Computed values

MgHf2Ir in Fm-3m by optB88-vdW → DOS near EF (about ±0.2 eV) 0.917 states/eV per atom, average electron speed at the Fermi level 2.808 10⁵ m/s
YAgSe2 in P3m1 by HSE06 → theoretical smallest valence-to-conduction band gap at the same k-point 2.644 eV
TiHg in Pmma by PBEsol → cell volume per atom 18 A^3/atom [experiment: TiHg (P4/mmm): volume = 18.29 Å³/atom (diffraction)]
Ti6Mo2Cu3Ni in I4mm by PBEsol → DOS near EF (about ±0.4 eV) 1.098 states/eV per atom, maximum phonon frequency at Γ (simulation cell) 289.7 cm^-1
Al3As2N in Cmc21 by rMS-RPBEl (remark: doubtful: it includes the strain energy of another functional's geometry) → AlN–AlAs mixing energy (P63mc endmembers as reference) 134.6 meV/atom
Ba3Ca in Fm-3m by HSE06 → theoretical energy band gap 0.0 eV
K2NbBiO6 in Fm-3m by vdW-DF3-opt1 → electron band mass 0.25 m_0
ZrNI (zirconium nitride iodide) in P4/nmm by rVV10 (remark: without LO-TO splitting) → maximum zone-center phonon frequency (no LO-TO splitting) 640 cm^-1
Ga2NSb in Pmc21 by HSEsol+SOC → DOS near EF (about ±0.2 eV) 0.119 states/eV per atom
In2O3 (indium oxide) in P63/mmc, at p = 4 GPa by LC-ωPBE+SOC → theoretical smallest valence-to-conduction band gap at the same k-point 8.338 eV [experiment: In2O3 (cubic, Ia-3) at ambient pressure: band gap = 2.8 eV (direct)]
Nb2VB4 in Immm by SOGGA → cell volume per atom 10 A^3/atom
PbSnS2 in P4/mmm by HSEsol → cell volume per atom 25 A^3/atom